Simulation summary

We ran RPA@r²SCAN on V$_{2}$TiScP$_{2}$ in I4mm, No. 107 and found that its heat of formation is -1.09 eV atom⁻¹.
When ScCa$_{2}$O$_{3}$ in Immm, No. 71 is calculated with HSE12, the lowest zone-centre optic mode frequency (negative when imaginary) is 209.6 1/cm.
We ran DFT-HSE06 on PdRuTi$_{4}$ in P4/mmm, No. 123 and found that its V/N is 15.4 Å³ per atom.
We ran DFT-r2SCAN on InS in Pnnm, No. 58 ((100) in-plane biaxial strain of -0.5%) and found that its V/N is 24.9 Å³ per atom. As measured, unstrained InS (Pnnm) has a volume of 23.29 Å³/atom (diffraction).
We ran DFT-PBEsol on PbCdSe2 in Pmc21 (remark: without LO-TO splitting) and found that its maximum zone-center phonon frequency (no LO-TO splitting) is 190 1/cm.
We ran DFT-r2SCAN on GaZn$_{3}$Mn$_{4}$Ge$_{4}$ in Amm2, No. 38 (remark: without LO-TO splitting) and found that its maximum zone-center phonon frequency (no LO-TO splitting) is 282 1/cm.
We ran DFT-PBEsol on AlRu$_{2}$Ta in Fm$\bar{3}$m, No. 225 (constrained to the TaCo$_{2}$Al lattice) (remark: without LO-TO splitting) and found that its maximum zone-center phonon frequency (no LO-TO splitting) is 375 1/cm.
We ran optB86b-vdW on Ti$_{2}$SbP in P6$_{3}$/mmc, No. 194 and found that its heat of formation is -0.96 eV atom⁻¹.
When 3R-MoS$_{2}$ in R3m, No. 160 (-1.5% uniaxial strain parallel to [11$\bar{2}$0]) is calculated with rev-vdW-DF2, the mean transverse normal strain is 0.358 %.
When A-type La$_{2}$O$_{3}$ (+3% strain along the [11$\bar{2}$0] axis, no transverse cell relaxation) is calculated with DFT-r2SCAN, the nearest-neighbor distance averaged over all atoms is 2.458 angstrom, the d$_{min}$(La–first shell) is 2.395 angstrom and the d$_{max}$ from La to its first coordination shell is 2.785 angstrom.
We ran PET-OMat-S (machine-learned potential) on Ni$_{4}$CoMn in Pmm2, No. 25 (external pressure of 10 GPa) and found that its lowest zone-centre optic mode frequency (negative when imaginary) is 118.2 1/cm.
When LaClBrI in R3m is calculated with PET-MAD-S 1.6+D3(BJ) (machine-learned potential), the lowest zone-centre optic mode frequency (negative when imaginary) is 69.66 1/cm.
We ran DFT-HSE06 on MnRb$_{2}$I$_{4}$ in I4/mmm, No. 139 and found that its calculated E$_{gap}$ is 3.63 eV.
We ran PET-OMat-S (machine-learned potential) on AlLiSiSe$_{4}$ in I$\bar{4}$, No. 82 (remark: without LO-TO splitting) and found that its maximum zone-center phonon frequency (no LO-TO splitting) is 401 1/cm.
When GaScY$_{2}$N$_{4}$ in Pmmm, No. 47 is calculated with DFT-HSE06, the V/N is 12.7 Å³ per atom.
We ran DFT-PBEsol on AlGa$_{2}$Ni$_{2}$ in P$\bar{3}$m1, No. 164 and found that its resistivity ρ at 300 K is 6.2 μΩ-cm.